Calculated properties

Compound; Space group; System; Functional; Remark; Result; observed
VLuO₃ perovskite; -; (001) surface plane, film thickness 7.7 Å; rMS-RPBEl; doubtful: it includes the strain energy of another functional's geometry; surface formation energy 1.35 J m-2; -
Pt₃Pd₂ intermetallic; #139; (110) surface plane, film thickness 7.8 Å; HSEsol; -; calculated bandgap energy 0.00 eV; -
chromium gallium nitride Cr₃GaN; #166; -; mBEEF; -; DOS within ~0.4 eV of EF 0.858 states/eV per atom; -
Au2Ag7; P-62m; -; PET-OMat-S (machine-learned potential); -; K0 96 GPa; -
Sc₅SeS₅; #12; (100) surface plane, film thickness 16.4 Å; LDA; -; calculated bandgap energy 0.00 eV; -
V2MoAu; P4/mmm; Zn substituting for Au, 1 in 8; HSE; -; DOS within ~0.4 eV of EF 0.756 states/eV per atom; -
InAl5PAs5; P3m1; neutral As interstitial, 48-atom cell; r²SCAN; -; max. displacement of host atoms 1.532 angstrom; -
vanadium phosphide VP₄; -; (001)-oriented film, thickness t ≈ 8 Å; GGA-PBEsol; -; "lattice constant a 5.222 angstrom; cell parameter along the b axis 10.92 angstrom; mean nearest-neighbour (NN) spacing 2.213 angstrom; thickness t measured between outermost atomic centres 6.409 angstrom"; -
Ag₄Zn intermetallic; #12; Cu-for-Ag substitution, 1-in-24 replacement; r²SCAN; -; "lattice constant a 8.998 angstrom; cell parameter along the b axis 4.061 angstrom; lattice constant c 6.383 angstrom; average distance from the impurity site to the 12 nearest atoms 2.804 angstrom; per-atom volume change ΔV/V0 -1.137 %"; -
gold gallium tin antimonide Au₄GaSnSb₂; #139; (100) surface plane, film thickness 11.2 Å; GGA-PBEsol; -; surface formation energy 0.49 J m-2; -
TiMo₂ intermetallic; -; (110)-oriented film, around 11 angstroms thick, outermost titanium swapped out for aluminum; HSE; -; calculated bandgap energy 0.00 eV; -
wolframite-type VInO₄; #13; Ge-for-In substitution, 1-in-4 replacement; GAM; doubtful: it includes the strain energy of another functional's geometry; substitutional energy 0.43 eV; -
Ir₂RhGa₆ intermetallic; #164; -; WC; -; DOS within ~0.4 eV of EF 0.422 states/eV per atom; -
tantalum vanadium chromium carbide TaVCrC₂; #160; (112̄0) surface plane, film thickness 4.5 Å; HSE; -; DOS within ~0.2 eV of EF 0.348 states/eV per atom; -
B1 ScP; -; neutral P vacancy defect, 32-atom simulation cell, P-rich chemical potentials; GGA-PBEsol; -; ΔEf 2.91 eV; -
D022 NbPd3; I4/mmm; Si substituting for Pd (site 1 of 2), 3.7% Si; OFR2; -; DOS within ~0.4 eV of EF 0.510 states/eV per atom; -
CoCu₄Si₂S₇; #5; -; r²SCAN; not the ground state; Debye temperature from elastic wave velocities 401.6 K; -
Rh₄Co₆NiRu intermetallic; #2; -; HSE12s; doubtful: the cell isn't fully relaxed; magnetization M 1.80 Bohr magnetons per atom; -
potassium copper selenide KCuSe; #194; -; GGA-PBEsol; -; V/N 23.5 Å^3/atom; volume = 24.06 Å³/atom (diffraction)
Suzuki-type FeLi₆Cl₈; -; Br-for-Cl substitution (6-fold site), 12.5% Br-doped; PBEsol+U+SOC; doubtful: the run may have ended in a false, metastable or unconverged electronic or spin state; maximum absolute local orbital moment 0.572 μB; -
orthorhombic perovskite ZnGeO₃; -; Ru-for-Ge substitution, 1-in-8 replacement; GGA-PBEsol; doubtful: two programs disagree under PBEsol; maximum spin magnetic moment on a single atom 1.144 μB; -
indium sulfide InS; -; 2D form; r²SCAN; -; "lattice constant a 3.888 angstrom; thickness t measured between outermost atomic centres 5.131 angstrom"; -
WRh3; P63/mmc; Sr substituting for Rh, 16.7% Sr; r²SCAN; -; "average distance from the impurity site to the 12 nearest atoms 2.992 angstrom; per-atom volume change ΔV/V0 17.13 %"; -
hafnium titanium oxide Hf₂TiO₆; #136; Sb-for-Ti substitution, 1-in-4 replacement; HSE; -; substitutional energy 6.99 eV; -
Y₂CuGa intermetallic; #225; (110) surface plane, film thickness 4.9 Å; GGA-PBEsol; -; DOS within ~0.2 eV of EF 0.921 states/eV per atom; -
strontium tantalum oxide SrTa₄O₁₁; #182; Ir-for-Ta substitution (site 2 of 2), 1-in-8 replacement; MACE-MPA-0 (machine-learned potential); -; substitutional energy 8.37 eV; -
YTaAl; P4/nmm; (100) surface, 10.1 Å film; HSE; -; DOS within ~0.2 eV of EF 0.757 states/eV per atom; -
molybdenum gallium carbide Mo₂Ga₂C; #194; -; r2SCAN+D3(BJ)-ATM; -; DOS within ~0.4 eV of EF 0.396 states/eV per atom; -
Zr₆C₂N; #162; Ti-for-Zr substitution, 1-in-18 replacement; HSE; doubtful: the cells may differ in a second way, such as a distortion that only some of them made, so their differences needn't come from the stated change; substitutional energy 0.09 eV; -
Al₂GaPSb₂; #44; -; evGW@r2SCAN; -; calculated bandgap energy 1.39 eV; -
scandium telluride Sc₃Te₄; #12; (001) surface plane, film thickness 18.8 Å; vdW-DF2; doubtful: it includes the strain energy of another functional's geometry; surface formation energy 0.93 J m-2; -
strontium lead oxide Sr₄PbO₆; #167; -; MN15; -; calculated bandgap energy 4.83 eV; -